Calculated properties

Calculations on cubic Ta3In (Pm-3n) (at 6 gigapascals) with r²SCAN yield an atomic volume of 18.0 A^3/atom.
With r²SCAN, we obtain for monoclinic ZrTiV2N2 (Pm) an atomic volume of 12.1 A^3/atom.
In experiments on ZnSnF6 (R-3), the volume is 13.55 Å³/atom (diffraction). Calculations on ZnSnF6 (Fm-3m) with PET-MAD-S 1.6 (machine-learned potential) yield an atomic volume of 15.7 A^3/atom.
Calculations on tetragonal Li2BaTiO4 (I-42m) with r²SCAN yield an atomic volume of 13.3 A^3/atom.
Calculations on monoclinic SrCF (C2/m) with r²SCAN yield an atomic volume of 17.7 A^3/atom.
With HSE, we obtain for orthorhombic Cd2Ag3 (Immm) an atomic volume of 18.9 A^3/atom.
With rVV10, we obtain for Tl4SSe (C2/m) an atomic volume of 32.3 A^3/atom.
With GGA-PBEsol, we obtain for orthorhombic CdHg3STe3 (Amm2) ((001) in-plane biaxial strain of -0.8%) an atomic volume of 31.8 A^3/atom.
With r²SCAN, we obtain for KIrS2 (R3m) (+3% uniaxial strain along [0001]) an atomic volume of 20.6 A^3/atom.
Calculations on trigonal Na3In3SeS5 (P31m) (at 1 gigapascals) with PET-OMAD-S (machine-learned potential) yield an atomic volume of 21.0 A^3/atom.
With r²SCAN, we obtain for TlPS2TeSe (P1) an atomic volume of 29.9 A^3/atom.
With vdW-DF3-opt1, we obtain for cubic TiOsTe (F-43m) an atomic volume of 19.3 A^3/atom.
With optB88-vdW, we obtain for orthorhombic SbO2At (Cmcm) (remark: doubtful: it relaxed to a cell whose proportions differ from the given one's by over 8%) an atomic volume of 23.8 A^3/atom.
With SevenNet-l3i5 (machine-learned potential), we obtain for orthorhombic BaPdAs2 (Cmcm) an atomic volume of 24.1 A^3/atom.
With r²SCAN, we obtain for Sc6O (P-31m) (at 1 GPa) an atomic volume of 20.7 A^3/atom.
Experiment gives SrIn2P2 (P63/mmc) a volume of 25.86 Å³/atom (90 K, diffraction). With r²SCAN, we obtain for SrIn2P2 (R-3m) an atomic volume of 26.5 A^3/atom.
With HSE, we obtain for tetragonal Pd5AgSe (P4/mmm) an atomic volume of 16.1 A^3/atom.
Calculations on tetragonal CsBe4P3 (P4/mmm) (uniaxial strain ∥ [100]: +2%) with GAM yield an atomic volume of 17.2 A^3/atom.
Calculations on tetragonal GaAl2N3 (I4/mmm) (at 10 gigapascals) with PET-MAD-S 1.6 (machine-learned potential) yield an atomic volume of 8.3 A^3/atom.
Calculations on rhombohedral Hg5SSeTe3 (R3m) (uniaxial strain ∥ [0001]: -1%) with Stillinger-Weber (force field) yield an atomic volume of 30.5 A^3/atom.
With r²SCAN, we obtain for tetragonal Hf3ZrZn2In2 (I4mm) an atomic volume of 19.7 A^3/atom.
Calculations on tetragonal TaNb7Mo4 (I4/mmm) with GGA-PBEsol yield an atomic volume of 16.7 A^3/atom.
With r²SCAN, we obtain for tetragonal Sc2N (I41/amd) an atomic volume of 16.0 A^3/atom.
With r²SCAN+SOC, we obtain for rhombohedral RhPt2Al4 (R-3m) an atomic volume of 15.0 A^3/atom.
With PET-OMat-S (machine-learned potential), we obtain for tetragonal CdZn2S2Se (I-4m2) (at 1 gigapascals) an atomic volume of 22.9 A^3/atom.
Calculations on tetragonal BaSr3Zn2 (P4mm) (uniaxial strain ∥ [001]: +2%) with r²SCAN yield an atomic volume of 39.4 A^3/atom.
Measurements on Zn2SiO4 (R-3) find a volume of 12.46 Å³/atom (diffraction). Calculations on Zn2SiO4 (P-3m1) with PET-OMAD-S (machine-learned potential) yield an atomic volume of 10.6 A^3/atom.
With HISS, we obtain for cubic ScNi4Cu (F-43m) (at 2 gigapascals) an atomic volume of 12.1 A^3/atom.
With GGA-PBEsol, we obtain for tetragonal LaIn2O4I (P4/mmm) an atomic volume of 18.0 A^3/atom.
With GGA-PBEsol, we obtain for tetragonal Y5In (P4/mmm) an atomic volume of 29.3 A^3/atom.
With OFR2, we obtain for tetragonal AuInSn2 (P4mm) an atomic volume of 23.5 A^3/atom.
Calculations on cubic RbZnSb (F-43m) with PET-OMat-S (machine-learned potential) yield an atomic volume of 32.3 A^3/atom.